DFT results

formula	symmetry	case	measured	method	remark	result
Cu2SSe	P3m1	at 20 GPa	-	r²SCAN+D3(BJ)	-	density of states within about 0.4 eV of the Fermi level 0.280 states/eV per atom
wolframite-type FeWO4	-	-1.6% uniaxial strain along [001]	unstrained FeWO4 (P2/c): ordered moment 4.75 μB (for Fe, 30 K, neutron powder diffraction)	PBE	-	density of states within about 0.4 eV of the Fermi level 0.446 states/eV per atom; spin polarisation near the Fermi level -99.88 %; largest spin moment on one atom 3.567 μB; energy relative to the unstrained cell 1.958 meV/atom; uniaxial stress, positive in tension -3.307 GPa
HfNbO4	Pmn21	-	-	r2SCAN	-	density of states within about 0.4 eV of the Fermi level 0.474 states/eV per atom
TaMo3S8	P-6m2	+3% uniaxial strain along [0001]	-	PBE+D3(BJ)	-	density of states within about 0.4 eV of the Fermi level 0.173 states/eV per atom; energy relative to the unstrained cell 2.644 meV/atom; uniaxial stress, positive in tension 1.476 GPa
VW7N8	P3m1	-	-	optB88-vdW	-	density of states within about 0.4 eV of the Fermi level 0.423 states/eV per atom
NbW3Se4Te4	Pm	+1.5% shear strain between [010] and [100]	-	PBE+D3(BJ)	doubtful	density of states within about 0.4 eV of the Fermi level 0.317 states/eV per atom
AuCuSn2	P3m1	-2.4% biaxial strain in the (0001) plane	-	r2SCAN	-	density of states within about 0.4 eV of the Fermi level 0.315 states/eV per atom; mean in-plane stress, positive in tension -4.272 GPa
ZrTi3Si4	Cmc21	-	-	r2SCAN	-	density of states within about 0.4 eV of the Fermi level 0.354 states/eV per atom
Sc2Ge3Te6	R3m	-	-	rev-vdW-DF2	-	density of states within about 0.4 eV of the Fermi level 0.248 states/eV per atom
Hf2TaNi2Si3	Cm	-1.6% biaxial strain in the (001) plane	-	TPSS	-	density of states within about 0.4 eV of the Fermi level 0.424 states/eV per atom
RbAgCuBr4	I-4m2	-	-	r2SCAN	-	density of states within about 0.4 eV of the Fermi level 0.193 states/eV per atom
PtV	P4/mmm	-	-	PBEsol	-	density of states within about 0.4 eV of the Fermi level 0.825 states/eV per atom
MgCo6Si6	P6/mmm	-	-	r2SCAN	-	density of states within about 0.4 eV of the Fermi level 0.379 states/eV per atom
RuCo2NiSi8	R3m	-3% uniaxial strain along [1-100]	-	PBE	-	density of states within about 0.4 eV of the Fermi level 0.321 states/eV per atom; energy relative to the unstrained cell 5.376 meV/atom; uniaxial stress, positive in tension -4.418 GPa
Pb3Ta3C4Ge2	P3m1	-	-	LDA	-	density of states within about 0.4 eV of the Fermi level 0.449 states/eV per atom
Ta2V3Si	P63/mmc	+4.5% biaxial strain in the (0001) plane, other dimensions held	-	r2SCAN	-	density of states within about 0.4 eV of the Fermi level 1.058 states/eV per atom; energy relative to the unstrained cell 69.07 meV/atom; mean in-plane stress, positive in tension 15.10 GPa
B7N6P	I-4m2	-	-	revTPSS	-	density of states within about 0.4 eV of the Fermi level 0.034 states/eV per atom
Ru3NiSi8	Pmmm	on the lattice of Co3NiSi8	-	PBEsol	-	density of states within about 0.4 eV of the Fermi level 0.331 states/eV per atom
ZrTi6PtSi8	Pm	-	-	TPSS	-	density of states within about 0.4 eV of the Fermi level 0.514 states/eV per atom
Hf3Ti5Si8	Pm	-	-	WC	-	density of states within about 0.4 eV of the Fermi level 0.374 states/eV per atom
ZrCo6Ge6	P6/mmm	-1.6% biaxial strain in the (11-20) plane	-	PBE+SOC	-	density of states within about 0.4 eV of the Fermi level 0.656 states/eV per atom
Ti3CrMo2N6	P-6	+1.5% biaxial strain in the (0001) plane, other dimensions held	-	PBEsol	-	density of states within about 0.4 eV of the Fermi level 0.321 states/eV per atom; spin polarisation near the Fermi level 23.72 %; largest spin moment on one atom 0.614 μB; energy relative to the unstrained cell 9.142 meV/atom; mean in-plane stress, positive in tension 9.813 GPa
HfMo2N3	P-6m2	-	-	PBE	-	density of states within about 0.4 eV of the Fermi level 0.399 states/eV per atom
ScMn4Al8	I4/mmm	+1% uniaxial strain along [100]	-	PBEsol	-	density of states within about 0.4 eV of the Fermi level 0.658 states/eV per atom; energy relative to the unstrained cell 1.115 meV/atom; uniaxial stress, positive in tension 2.696 GPa